DFT (PBEsol) gives Sn2Ge3SiN8 (Cm) (+1.5% biaxial strain in the (001) plane) a longest N bond length in the first coordination shell of 2.143 Å and an ε_⊥ (normal to the (001) plane) of -0.612 %.

RPBE gives cubic Co₂FeSi (cobalt iron silicide) (#225) (remark: doubtful) a N(E) within ~0.2 eV of E_F of 0.684 states/eV per atom and a spin polarization near the Fermi level of -47.11 %.

r2SCAN meta-GGA predicts that ZrSi5N8 (I-4) has an electron effective mass m* of 0.43 m_0.

PBE0@PBE gives monoclinic ordered MgGe₀.₅Si₀.₅N₂ (#4) ((010) plane strained biaxially by -1%) a theoretical minimum direct band gap of 5.836 eV.

r2SCAN meta-GGA predicts that monoclinic H₂CdGeO₄ (#6) has an electron effective mass m* of 0.27 m_0.

DFT (PBE) gives tetragonal Ba₂BiNbO₆ (barium bismuth niobium oxide) (#123) a heat of formation of -2.32 eV per atom.

In the lab, LiH2N (I-4) shows a volume of 8.13 Å³/atom (diffraction). PBE+D3(BJ) predicts that LiH2N (Pccn) has a mean atomic volume of 7.1 Å^3/atom.

DFT (PBE) predicts that monoclinic ordered Mg₀.₂₅Cd₀.₅Zn₀.₂₅Te (#8) (+0.5% uniaxial strain parallel to [001]) has a longest Zn bond length in the first coordination shell of 2.735 Å and a mean lateral strain ε_lat of -0.157 %.

DFT (PBE) gives tetragonal ordered Ga₀.₅Al₀.₅Bi (#115) a lowest optical phonon frequency at Γ (imaginary shown as negative) of 34.36 cm^-1.

Experiment gives WO3 (P21/c) a bulk modulus of 27 GPa. DFT (PBEsol) predicts that cubic tungsten trioxide (#221) has an incompressibility of 247 GPa.

rev-vdW-DF2 gives NbMoSe4 (P-6m2) (-2.4% biaxial strain in the (0001) plane) a N(E) within ~0.2 eV of E_F of 0.498 states/eV per atom, an E(ε) − E(0) of 16.12 meV/atom and an average in-plane stress (σ_xx + σ_yy)/2 (tensile > 0) of -5.082 GPa.

SevenNet-0 (machine-learned potential) predicts that tetragonal Ti-Mo-Co-Ni compound Ti₂Mo₂Co₅Ni (#123) has a lowest optical phonon frequency at Γ (imaginary shown as negative) of 60.12 cm^-1.

Experimentally, MgTe (F-43m) has a band gap of 3.5 eV (quoted in the Experimental column of Table 1). HSE06@PBE predicts that NiAs-type MgTe (P63/mmc) has a theoretical minimum direct band gap of 2.831 eV.

optB88-vdW predicts that a sheet of MoWTe4 (+1.5% biaxial strain in its plane) has an E(ε) − E(0) of 5.507 meV/atom and an avg. in-plane σ_2D (tension > 0) of 1.527 N/m.

In experiments on K (Im-3m), the plasma energy is 3.94 eV (from optical plasma edge, core polarisation neglected). revPBE gives bcc potassium a N(E) within ~0.2 eV of E_F of 0.654 states/eV per atom, an average v_F of 9.186 10⁵ m/s, a ħω_p (directional average) of 4.601 eV and an orientation-averaged ρλ product of 21.09 10⁻¹⁶ Ω m².

PBE+U predicts that trigonal Mn₅Sb₃O₁₄ (#157) has a maximum atom-resolved spin moment of 3.920 μ_B.